Computed values

| formula | symmetry | case | functional | result | measured |
|---|---|---|---|---|---|
| FeRuRhGe | F-43m | - | MS-PBEl | density of states within about 0.2 eV of the Fermi level 0.579 states/eV per atom; mean Fermi velocity 2.502 10⁵ m/s; spin polarisation near the Fermi level -62.13 %; largest spin moment on one atom 3.215 μB | - |
| β-Bi2Ti4O11 | - | -0.5% uniaxial strain parallel to [010] | DFT (PBEsol) | volume 12.1 Å³/atom | unstrained Bi2Ti4O11 (C2/m): volume 12.24 Å³/atom (diffraction) |